Computed values

HSE06@PBE run on HgZnS2 (P3m1, No. 156), under biaxial strain of +0.5% in the (10-10) plane finished: calculated band gap = 1.41 eV
PBE+U run on Y2CuO4 (I4/mmm, No. 139), using the Y2AuO4 cell parameters finished: calculated band gap = 0.00 eV
r2SCAN meta-GGA run on antiperovskite Fe3ZnC finished: calculated band gap = 0.00 eV
MS2 run on GeSe2 (P-3m1) finished: calculated band gap = 0.00 eV [observed: GeSe2 (amorphous): optical gap 2.2 eV (optical absorption)]
PW91 run on RuCoPt2Si8 (P4mm) finished: calculated band gap = 0.00 eV
mBJ run on MgCd2ZnSe4 (Imm2, No. 44) finished: calculated band gap = 2.36 eV
r2SCAN meta-GGA run on MnP-type NiGe, under biaxial strain of +1% in the (001) plane finished: calculated band gap = 0.00 eV
DFT (PBEsol) run on Co2Ni3Si10 (Immm, No. 71), under biaxial strain of +1% in the (001) plane finished: calculated band gap = 0.00 eV
DFT (PBE) run on CsCl-type LiF, pressurized to 6 GPa finished: calculated band gap = 8.47 eV [observed: LiF (Fm-3m) at ambient pressure: band gap 13.6 eV (direct, at zone centre)]
DFT-LDA run on TaMoS4 (P-6m2, No. 187), +2.4% biaxial strain in (0001), no Poisson relaxation finished: calculated band gap = 0.00 eV
r2SCAN meta-GGA run on Mg3PCl3 (Pm-3m, No. 221) finished: calculated band gap = 3.05 eV
DFT (PBE) run on SbAuS3 (C2/c, No. 15) finished: calculated band gap = 0.00 eV
revTPSS run on Si5C (I-4m2, No. 119), uniaxial strain ∥ [001]: -2% finished: calculated band gap = 0.00 eV
GW (G0W0@PBE) run on CuPt-ordered InAlP2 finished: calculated band gap = 1.99 eV [observed: In0.5Al0.5P (zincblende random alloy, F-43m): smallest direct gap 2.6 eV (film, low-temperature optical absorption)]
HSE06@PBE run on Rb2Mg2SbBi (P4mm, No. 99), uniaxial strain ∥ [001]: -1% finished: calculated band gap = 1.26 eV
r2SCAN meta-GGA run on Hf3S4Se2 (P-3m1, No. 164) finished: calculated band gap = 0.42 eV
PBE0@PBE run on CdZn3SSe3 (R3m, No. 160) finished: calculated band gap = 3.02 eV
LAK run on Li2NbBiO6 (R3, No. 146), uniaxial strain ∥ [0001]: +1% finished: calculated band gap = 2.14 eV
HSE06@PBE run on GaInO3 (R3c, No. 161) finished: calculated band gap = 2.98 eV [observed: GaInO3 (β-Ga2O3 type, C2/m): band gap 3.3 eV (approximate)]
HSE06@PBE run on Ba2SrPbHf4O12 (I4/mmm, No. 139), uniaxial strain ∥ [100]: -0.8% finished: calculated band gap = 5.34 eV
B3LYP run on CsCl-type CsAu (Pm-3m), at 4 GPa finished: calculated band gap = 1.53 eV [observed: CsAu (CsCl type, Pm-3m) at ambient pressure: optical gap 2.6 eV (298 K)]
DFT-LDA run on LiAu3 (I4/mmm) finished: calculated band gap = 0.00 eV
DFT (PBEsol) run on MgCdAsCl (P-6m2, No. 187) finished: calculated band gap = 0.00 eV
DFT (PBE) run on Pt3NiSi4 (Cmc21, No. 36), under biaxial strain of -2% in the (001) plane finished: calculated band gap = 0.00 eV
DFT (PBE) run on NbZr3Si4 (Pmmm, No. 47) finished: calculated band gap = 0.00 eV
TPSS run on CdSnO3 (C2/m, No. 12), uniaxial strain ∥ [010]: +1.2% finished: calculated band gap = 0.89 eV [observed: unstrained CdSnO3 (Pnma): optical gap 3.0 eV (at an unstated temperature)]
HSE06@PBE run on CdHfO3 (Cm, No. 8) finished: calculated band gap = 3.72 eV
DFT-LDA run on B3P2As (I-4m2), -1% uniaxial strain along [100] finished: calculated band gap = 0.96 eV
GW (G0W0@PBE) run on SnGe3SSe3 (Pm, No. 6) finished: calculated band gap = 0.93 eV
PBEsol+D3(BJ) run on MgS2 (P63/mmc, No. 194) finished: calculated band gap = 0.87 eV
HSE06@PBE run on Rb2Se3 (Cmc21, No. 36), uniaxial strain ∥ [010]: -0.75% finished: calculated band gap = 1.35 eV
PBE0@PBE run on cubic Rb2SnBr6, under biaxial strain of -1.5% in the (110) plane finished: calculated band gap = 2.90 eV